Simulation summary

With r2SCAN+rVV10, we obtain for NbS2 (P63/mmc) a lowest q = 0 optical phonon frequency ν_opt (minus sign if imaginary) of 33.06 1/cm.
With GGA-PBEsol, we obtain for NaCsGeF6 (F-43m) (in the unit cell of NaTlGeF6) a lowest q = 0 optical phonon frequency ν_opt (minus sign if imaginary) of 100.1 1/cm.
With MACE-MPA-0 (machine-learned potential), we obtain for SnGeO3 (Amm2) a lowest q = 0 optical phonon frequency ν_opt (minus sign if imaginary) of -238.8 1/cm.
Calculations on SnSiGe2 (P-4m2) (+2.4% [001] uniaxial strain) with GGA-PBEsol yield a lowest q = 0 optical phonon frequency ν_opt (minus sign if imaginary) of 44.01 1/cm.
Calculations on WTiO4 (P-421m) with CHGNet 0.3.0 (machine-learned potential) (remark: doubtful: it relaxed to a cell whose proportions differ from the given one's by over 8%) yield a lowest q = 0 optical phonon frequency ν_opt (minus sign if imaginary) of -249.6 1/cm.
Calculations on spinel Si3N4 with GGA-PBEsol yield a lowest q = 0 optical phonon frequency ν_opt (minus sign if imaginary) of 309.2 1/cm, a one-third of the trace of the high-frequency dielectric tensor of 5.312, a directionally averaged long-wavelength refractive index of 2.305 and a refractive index difference ne − no of 0.000. When Si3N4 (amorphous) is measured, the electronic permittivity is 3.8. When Si3N4 (phase not stated) is measured, the refractive index is 2.1 (crystalline).
Calculations on NaCuSe (P4/nmm) with PBEsol+D3(BJ) yield a lowest q = 0 optical phonon frequency ν_opt (minus sign if imaginary) of 65.77 1/cm.
Calculations on spinel MgSc2S4 with PET-MAD-S 1.6 (machine-learned potential) yield a lowest q = 0 optical phonon frequency ν_opt (minus sign if imaginary) of 103.0 1/cm.
With r2SCAN meta-GGA, we obtain for Ge2SiN4 (Cc) (uniaxial strain ∥ [010]: -3%, transverse dimensions constant) a lowest q = 0 optical phonon frequency ν_opt (minus sign if imaginary) of 170.2 1/cm, a one-third of the trace of the high-frequency dielectric tensor of 4.880 and a directionally averaged long-wavelength refractive index of 2.209.
Calculations on CaBe2As2 (P-3m1) (+1% [0001] uniaxial strain) with r2SCAN meta-GGA yield a lowest q = 0 optical phonon frequency ν_opt (minus sign if imaginary) of 92.46 1/cm.
Calculations on LiCaP (P-62m) with PET-OMat-S (machine-learned potential) yield a lowest q = 0 optical phonon frequency ν_opt (minus sign if imaginary) of 147.2 1/cm.
Calculations on ZrSi5Ge6 (P3m1) with PET-OMat-S (machine-learned potential) yield a lowest q = 0 optical phonon frequency ν_opt (minus sign if imaginary) of -26.69 1/cm.
With PET-OMat-S (machine-learned potential), we obtain for Cr3GaN (Pm-3m) (in the unit cell of Co3GaN) a lowest q = 0 optical phonon frequency ν_opt (minus sign if imaginary) of 126.2 1/cm.
Calculations on a nanosheet of WS2 (+0.5% in-plane uniaxial strain perpendicular to the shortest lattice vector) with GGA-PBE yield a lowest q = 0 optical phonon frequency ν_opt (minus sign if imaginary) of 287.4 1/cm.
Calculations on CrVCN (R3m) with SevenNet-0 (machine-learned potential) yield a lowest q = 0 optical phonon frequency ν_opt (minus sign if imaginary) of -189.7 1/cm.
Calculations on Mg2ZnO3 (I4/mmm) (+1.6% uniaxial strain along [100]) with rigid-ion Morse (force field) yield a lowest q = 0 optical phonon frequency ν_opt (minus sign if imaginary) of 161.6 1/cm.
With DFT-LDA, we obtain for Hg3Se2Te (Imm2) a lowest q = 0 optical phonon frequency ν_opt (minus sign if imaginary) of 21.22 1/cm.
With GGA-PBE, we obtain for GaAl2N3 (Immm) (+2% isotropic strain within the (001) plane) a lowest q = 0 optical phonon frequency ν_opt (minus sign if imaginary) of 174.2 1/cm, a one-third of the trace of the high-frequency dielectric tensor of 6.250 and a directionally averaged long-wavelength refractive index of 2.500. As measured, GaAl2N3 (alloy, P63mc) has a refractive index of 2.174 (film, in the basal plane, prism coupling at 632.8 nm).
With GGA-PBEsol, we obtain for BaSi2 (P-3m1) (in the unit cell of CaSi2) a lowest q = 0 optical phonon frequency ν_opt (minus sign if imaginary) of 154.9 1/cm.
With SevenNet-l3i5 (machine-learned potential), we obtain for MgZn2O3 (I-4m2) (+1.2% isotropic strain within the (001) plane) a lowest q = 0 optical phonon frequency ν_opt (minus sign if imaginary) of 120.8 1/cm.
With GGA-PBEsol, we obtain for CoAgAl (I4mm) a lowest q = 0 optical phonon frequency ν_opt (minus sign if imaginary) of 139.1 1/cm.
Calculations on SrHfO3 (Pm-3m) (under an applied pressure of 20 GPa) with GGA-PBEsol yield a lowest q = 0 optical phonon frequency ν_opt (minus sign if imaginary) of 32.16 1/cm, a one-third of the trace of the high-frequency dielectric tensor of 4.445, a directionally averaged long-wavelength refractive index of 2.108 and a refractive index difference ne − no of 0.000.
With PET-MAD-S 1.6 (machine-learned potential), we obtain for La2NF2Br (P-6m2) a lowest q = 0 optical phonon frequency ν_opt (minus sign if imaginary) of -189.7 1/cm.
Calculations on HfGe2WO8 (Cmm2) with MACE-MPA-0 (machine-learned potential) yield a lowest q = 0 optical phonon frequency ν_opt (minus sign if imaginary) of 95.70 1/cm.
Calculations on YSc2N3 (P-3m1) (-1% [0001] uniaxial strain) with GGA-PBE yield a lowest q = 0 optical phonon frequency ν_opt (minus sign if imaginary) of 147.6 1/cm.
Calculations on a nanosheet of PtS2 with GGA-PBEsol yield a lowest q = 0 optical phonon frequency ν_opt (minus sign if imaginary) of 300.3 1/cm.
With PET-OMat-S (machine-learned potential), we obtain for Ta2W2Mo3 (C2/m) a lowest q = 0 optical phonon frequency ν_opt (minus sign if imaginary) of 86.98 1/cm.
Calculations on Mg2Cd6S3Se5 (Cm) with MACE-MPA-0 (machine-learned potential) yield a lowest q = 0 optical phonon frequency ν_opt (minus sign if imaginary) of 29.93 1/cm.
With PET-OMAD-S (machine-learned potential), we obtain for Nb3MoSi8 (P2/m) a lowest q = 0 optical phonon frequency ν_opt (minus sign if imaginary) of 144.4 1/cm.
With GGA-PBEsol, we obtain for LuGaO3 (P63/mmc) (-0.5% isotropic strain within the (0001) plane) a lowest q = 0 optical phonon frequency ν_opt (minus sign if imaginary) of 73.20 1/cm.
Calculations on Cd2SSe (P3m1) (+2.25% isotropic strain within the (0001) plane) with PBE+D3(BJ) yield a lowest q = 0 optical phonon frequency ν_opt (minus sign if imaginary) of 33.37 1/cm.
With PET-OMat-S (machine-learned potential), we obtain for 4H-SiC (P63mc) (+0.75% biaxial strain in the (0001) plane) a lowest q = 0 optical phonon frequency ν_opt (minus sign if imaginary) of 191.8 1/cm.